As measured, bulk HfO2 (P21/c) has a band gap of 5.9 eV. At the rev-vdW-DF2 level, the (100) surface plane of tetragonal HfO2 (slab thickness = 8.9 Å) shows a calculated bandgap of 3.27 eV. At the HSE06@PBE level, orthorhombic Cd3F2BrCl3 [Fmm2, orthorhombic] shows a calculated bandgap of 3.53 eV. At the HSE06@PBE level, rhombohedral Al3GaSbAs3 [R3m, rhombohedral] shows a calculated bandgap of 1.25 eV. Measurements on bulk TiO2 (rutile, P42/mnm) find a band gap of 3.0 eV. According to PBEsol, the (001) surface plane of rutile TiO2 (slab thickness = 7.4 Å) has a calculated bandgap of 1.57 eV. In experiments on bulk TiCo (Pm-3m), the band gap is 0 eV (a metal, no gap). At the PBE level, the (110) surface plane of CsCl-type TiCo (slab thickness = 4.2 Å) shows a calculated bandgap of 0.00 eV. At the LDA level, rhombohedral ZnSnN2 [R3m, rhombohedral] shows a calculated bandgap of 0.00 eV. Experiment gives SnO2 (P42/mnm) a band gap of 3.5 eV (rutile). According to HSE06@PBE, rutile SnO2 [P4_2/mnm, tetragonal] has a calculated bandgap of 2.75 eV. According to SCAN, monoclinic Co2Os [C2/c, monoclinic] has a calculated bandgap of 0.00 eV. In experiments on bulk GaAs0.4P0.6 (alloy, F-43m), the band gap is 2.1 eV (300 K). According to HSE03, the (11-20) surface of Ga5P3As2 [R3m] (7.9 Å film) has a calculated bandgap of 1.68 eV. According to HSE06, the (010) surface of KCdCl3 [Pnma] (4.1 Å film) has a calculated bandgap of 5.63 eV. At the LDA level, InAlSb2 [P3m1] shows a calculated bandgap of 0.34 eV. Measurements on Ga0.6Al0.4As (alloy, F-43m) find a band gap of 1.92 eV (film, 296 K, band-edge photoluminescence peak energy, composition by AES). According to PBE0@PBE, the (100) surface plane of orthorhombic ordered Ga0.6Al0.4As [Imm2, orthorhombic] (slab thickness = 8.1 Å) has a calculated bandgap of 2.41 eV. According to PBE, orthorhombic ordered W0.5Mo0.5Ge2 [Cmme, orthorhombic] has a calculated bandgap of 0.00 eV. When GeTe (amorphous) is measured, the optical gap is 0.5 eV (300 K, photon energy where absorption coefficient is 100 cm-1, optical absorption). At the PBEsol+SOC level, rocksalt GeTe (remark: doubtful: the gap is so narrow that the bands may be crossed or inverted) shows a calculated bandgap of 0.03 eV. Measurements on LaAlO3 (R-3c) find a band gap of 5.6 eV (perovskite). According to PBEsol, rhombohedral perovskite LaAlO3 has a calculated bandgap of 3.95 eV. Experimentally, NaTaO3 (perovskite, Pnma) has a band gap of 4.0 eV (powder, solid-state synthesis at 850 °C). According to PBEsol, tetragonal NaTaO3 has a calculated bandgap of 2.25 eV. At the HSE06 level, SnGe3O8 [P2] shows a calculated bandgap of 3.50 eV. According to PBEsol, the (100) surface plane of monoclinic AgPt3Au2 [C2, monoclinic] (slab thickness = 7.0 Å) has a calculated bandgap of 0.00 eV. According to r2SCAN, tetragonal SrLaCuBO5 [P4bm, tetragonal] has a calculated bandgap of 0.00 eV. According to PBE, the (010) surface of BiVN2F2 [Cmmm] (3.8 Å film) has a calculated bandgap of 0.00 eV. At the mBJ level, ilmenite NiTiO3 [R-3, rhombohedral] shows a calculated bandgap of 2.97 eV. Measurements on AlSb (F-43m) find a band gap of 1.6 eV (zincblende, 0 K). At the PBEsol level, AlSb [F-43m] shows a calculated bandgap of 1.13 eV. According to PBE, the (11-20) surface of Li2NbBiO6 [R-3] (10.4 Å film) has a calculated bandgap of 0.89 eV. According to HSE06@PBE, a sheet of WMoSe2Te2 [Cm] (2 layers) has a calculated bandgap of 1.52 eV. At the r2SCANh level, the (100) surface plane of tetragonal HfSi4C5 [I-4, tetragonal] (slab thickness = 14.1 Å) (remark: doubtful: the step to a band edge, which was taken from another method's bands, may not hold here) shows a calculated bandgap of 0.46 eV. According to PBE, a 2D sheet of Si2GeP3 has a calculated bandgap of 1.78 eV. Experiment gives MgGeN2 (Pna21) a band gap of 4.28 eV (film, optical transmittance). At the HSE03 level, the (100) surface of orthorhombic MgGeN2 [Pna21] (11.0 Å film) shows a calculated bandgap of 2.32 eV. According to r2SCAN, the (110) surface plane of tetragonal ordered Si0.5Sn0.25Ge0.25 [P4/mmm, tetragonal] (slab thickness = 8.2 Å) has a calculated bandgap of 0.00 eV. In experiments on SnO (P4/nmm), the optical gap is 4.2 eV (nanostructure, 1 layer, electron energy-loss onset). According to PBE+D3(BJ), a 2D sheet of tetragonal SnO (3-layer) has a calculated bandgap of 0.44 eV. According to optB86b-vdW, a (001) surface slab of AgCu (~9 Å thick, outermost Ag replaced by In) has a calculated bandgap of 0.00 eV. According to r2SCAN, orthorhombic CsCNS [Pnma, orthorhombic] has a calculated bandgap of 4.76 eV. At the LDA level, trigonal ordered ZnS0.75Se0.25 [P3m1, trigonal] shows a calculated bandgap of 1.62 eV.